Aurivillius-phase Nb2Bi2SrO9 (Cmc21) was studied in HSE06 hybrid DFT, where its formation energy from the elements equals -2.32 eV atom⁻¹.
montebrasite (LiAlPO5H) was studied in r2SCAN+D4, where its formation energy from the elements equals -2.59 eV atom⁻¹.
Within r2SCANh, beta-K2SO4-type Ba2SiO4 is found to have a mean atomic volume of 15.9 Å3/atom. In the lab, it shows a volume of 15.84 Å³/atom (diffraction).
LiF was studied in r2SCAN+rVV10 (remark: without LO-TO splitting), where its maximum zone-center phonon frequency (no LO-TO splitting) equals 331 1/cm. Measurements on it find a highest zone-centre phonon of 305.2 cm⁻¹.
Within vdW-DF2, tetragonal Ag2KSbS4 (I-42m) is found to have a calculated band gap of 0.14 eV.
hexagonal MnLuO3 (P63cm) was studied in vdW-DF-cx, where its Mn spin moment equals 3.03 μB. In the lab, it shows an ordered moment of 3.3 μB (for Mn, 10 K, neutron powder diffraction).
orthorhombic HgBaSe2 (Pmc21) was studied in HSE06 hybrid DFT, where its mean atomic volume equals 31.9 Å3/atom. Measurements on it find a volume of 30.76 Å³/atom (153 K, diffraction).
Within LAK, CrSi (P213) (remark: in its own antiferromagnetic order) is found to have a net spin moment of 0.00 μB per atom.
α-CsCl (Pm-3m) was studied in DFT (PBE), where its orientation-averaged shear modulus G equals 7.43 GPa, its E_iso equals 19.0 GPa, its Poisson's ratio of a randomly oriented polycrystal equals 0.280, its elastic tensor component C11 equals 32.4 GPa, its elastic tensor component C12 equals 5.5 GPa and its elastic tensor component C13 equals 5.5 GPa. As measured, it has a shear modulus of 10.03 GPa (CsCl type, 298 K, Hill average from single-crystal constants, ultrasonic pulse), a Young's modulus of 25 GPa, a Poisson's ratio of 0.27, a C11 of 36.6 GPa (cubic, single crystal, 298 K) and a C12 of 9 GPa.
1T-SnS2 was studied in r2SCANh, where its lattice parameter a equals 3.667 Å and its c-axis lattice parameter equals 6.276 Å. Experimentally, it has a = 3.639, c = 5.868 Å (berndtite C6).
Within SCAN, rhombohedral LiNO3 (R-3c) is found to have a lattice parameter a of 4.662 Å and a c-axis lattice parameter of 14.878 Å. As measured, it has a = 4.692, c = 15.206 Å (calcite type (NaNO3 structure), hexagonal cell, 293 K).
Within revPBE+D3, pyrochlore Hf2La2O7 is found to have a mean atomic volume of 14.2 Å3/atom.
double perovskite Cs2NaFeCl6 (Fm-3m) was studied in MS2, where its lattice parameter a equals 10.357 Å. When Cs2NaFeCl6 (Fm-3m) is measured, a = 10.34 Å (295 K, powder X-ray diffraction).
Within vdW-DF-cx, rhombohedral BiTlS2 (R-3m) is found to have a lattice parameter a of 4.090 Å and a c-axis lattice parameter of 21.933 Å. Experimentally, BiTlS2 (R-3m) has a = 4.1, c = 21.9 Å (x-ray diffraction).
hexagonal ReB2 was studied in r2SCAN meta-GGA, where its binding energy per atom relative to free atoms equals 7.03 eV atom⁻¹.
monoclinic V2CaO6 (C2/m) (structure relaxed at the r²SCAN level) was studied in DD-r2SCANH, where its calculated band gap equals 5.70 eV.